| Compound | Space group | Functional | Cell volume per atom [Å³/atom] | expt. |
|---|---|---|---|---|
| NaMoSi2O6 | I4/m | r2SCAN | 13 | - |
| Na5ScO2F4 | P-3m1 | r2SCAN | 12 | - |
| LiGa2SbO6 | P1 | r²SCAN+U | 11 | - |
| RbAu3Se2 | P-3m1 | r2SCAN | 30 | volume = 28.17 Å³/atom (diffraction) |
| BaPd3Pb2 | P6/mmm | r2SCAN | 24 | - |
| KAg3S2 | P-3m1 | r²SCAN+rVV10 | 26 | - |
| CuPt2AuS3 | Imma | r²SCAN+rVV10 | 20 | - |
| LiSbS2 | Pnma | r2SCAN | 22 | - |
| KMo2F6 | I-4m2 | r²SCAN+U | 18 | - |
| Na5V3O8 | F222 | r2SCAN | 11 | - |
| TiOI | Pmmn | r²SCAN+rVV10 | 21 | - |
| P2H4S2 | C2/c | r²SCAN+D4 | 18 | - |
| LaTaON2 | Ima2 | HSE06 | 13 | - |
| EuIrGaSn | Amm2 | LDA | 20 | - |
| Sr3Cd2Zn4Ga6 | I4/mmm | r2SCAN | 21 | - |
| ScRu2Au3Zn4 | R-3m | r2SCAN | 15 | - |